Simulation summary

When MnZr(AsO$_{4}$)$_{2}$ in I-4m2, #119 is calculated with r2SCAN+U, the volume is 11.8 Å^3/atom. We ran r2SCAN on Ce$_{2}$AuP$_{2}$O in P-1, #2 and found that its volume is 20.5 Å^3/atom. Experiment gives Ce2AuP2O (C2/m) a volume of 20.25 Å³/atom (293 K, diffraction).